DFT results

We ran anisotropic Eliashberg theory in PBEsol on Th4C3P in No. 221 and found that its superconducting temperature by anisotropic Eliashberg theory is 5.4 K. When CaZnSi2 in No. 63 is calculated with anisotropic Eliashberg theory in PBEsol, the superconducting temperature by anisotropic Eliashberg theory is 2.3 K. When CaIn5Sn2 in No. 123 is calculated with anisotropic Eliashberg theory in PBEsol, the superconducting temperature by anisotropic Eliashberg theory is 4.9 K. When Ta4Cu3 in No. 191 is calculated with anisotropic Eliashberg theory in PBEsol, the superconducting temperature by anisotropic Eliashberg theory is 1.8 K. When Ti2CO in No. 166 is calculated with anisotropic Eliashberg theory in PBEsol, the superconducting temperature by anisotropic Eliashberg theory is 1.0 K. We ran anisotropic Eliashberg theory in PBEsol on CsCl-type ruthenium monosilicide in No. 221 and found that its superconducting temperature by anisotropic Eliashberg theory is 0.0 K. When Ca2Cu2P2H in No. 187 is calculated with anisotropic Eliashberg theory in PBEsol, the superconducting temperature by anisotropic Eliashberg theory is 0.0 K. We ran anisotropic Eliashberg theory in PBEsol on ThIrIn5 in No. 123 and found that its superconducting temperature by anisotropic Eliashberg theory is 0.1 K. When La2GaAl2Sn in Imm2 is calculated with anisotropic Eliashberg theory in PBEsol, the superconducting temperature by anisotropic Eliashberg theory is 0.4 K. We ran anisotropic Eliashberg theory in PBEsol on Nb3ReCo2 in Fmm2 and found that its superconducting temperature by anisotropic Eliashberg theory is 6.1 K. When Ag2Pb3Bi in No. 42 is calculated with anisotropic Eliashberg theory in PBEsol, the superconducting temperature by anisotropic Eliashberg theory is 2.6 K. We ran anisotropic Eliashberg theory in PBEsol on alpha-tungsten diphosphide and found that its superconducting temperature by anisotropic Eliashberg theory is 0.1 K. We ran anisotropic Eliashberg theory in PBEsol on LaRu2P2 in No. 139 and found that its superconducting temperature by anisotropic Eliashberg theory is 4.1 K. When it is measured, the superconducting temperature is 4.4 K (single crystal, onset, electrical resistivity). We ran anisotropic Eliashberg theory in PBEsol on AcTc2Ru2Ge2 in Cmmm and found that its superconducting temperature by anisotropic Eliashberg theory is 0.0 K. We ran anisotropic Eliashberg theory in PBEsol on RuRhAs2 in Pmn21 and found that its superconducting temperature by anisotropic Eliashberg theory is 1.0 K. When CaAl2Si2 in No. 164 is calculated with anisotropic Eliashberg theory in PBEsol, the superconducting temperature by anisotropic Eliashberg theory is 0.0 K. When RbIr2Sb2 in No. 139 is calculated with anisotropic Eliashberg theory in PBEsol, the superconducting temperature by anisotropic Eliashberg theory is 0.2 K. We ran anisotropic Eliashberg theory in PBEsol on PdPtSi in No. 119 and found that its superconducting temperature by anisotropic Eliashberg theory is 0.0 K. When LiScRuGe in No. 216 is calculated with anisotropic Eliashberg theory in PBEsol, the superconducting temperature by anisotropic Eliashberg theory is 3.6 K. We ran anisotropic Eliashberg theory in PBEsol on Lu2TaMoC4 in No. 166 and found that its superconducting temperature by anisotropic Eliashberg theory is 13.1 K. We ran anisotropic Eliashberg theory in PBEsol on Pt2ZrAl in P63/mmc and found that its superconducting temperature by anisotropic Eliashberg theory is 0.3 K. When CaGeH in No. 166 is calculated with anisotropic Eliashberg theory in PBEsol, the superconducting temperature by anisotropic Eliashberg theory is 0.1 K. We ran anisotropic Eliashberg theory in PBEsol on LaThBeSi3 in No. 44 and found that its superconducting temperature by anisotropic Eliashberg theory is 0.0 K. When CaPdH2 in No. 123 is calculated with anisotropic Eliashberg theory in PBEsol, the superconducting temperature by anisotropic Eliashberg theory is 0.5 K. When LaRu3B2 in No. 191 is calculated with anisotropic Eliashberg theory in PBEsol, the superconducting temperature by anisotropic Eliashberg theory is 3.7 K. When NaInPb6 in No. 187 is calculated with anisotropic Eliashberg theory in PBEsol, the superconducting temperature by anisotropic Eliashberg theory is 3.9 K. When MgIr2Al in No. 225 is calculated with anisotropic Eliashberg theory in PBEsol, the superconducting temperature by anisotropic Eliashberg theory is 0.0 K. We ran anisotropic Eliashberg theory in PBEsol on copper disulfide (CuS2) in No. 205 and found that its superconducting temperature by anisotropic Eliashberg theory is 1.5 K. Measurements on it find a superconducting temperature of 1.51 K (pyrite). We ran anisotropic Eliashberg theory in PBEsol on HfBeB in No. 47 and found that its superconducting temperature by anisotropic Eliashberg theory is 1.4 K. When cubic Laves phase ThMg2 is calculated with anisotropic Eliashberg theory in PBEsol, the superconducting temperature by anisotropic Eliashberg theory is 1.4 K. We ran anisotropic Eliashberg theory in PBEsol on Ac3PdPt2Sn3 in P-62m and found that its superconducting temperature by anisotropic Eliashberg theory is 0.0 K. We ran anisotropic Eliashberg theory in PBEsol on CaIrSi3 in I4mm and found that its superconducting temperature by anisotropic Eliashberg theory is 2.3 K. Experimentally, it has a superconducting temperature of 3.6 K (from the specific heat's onset, on a multiphase polycrystal).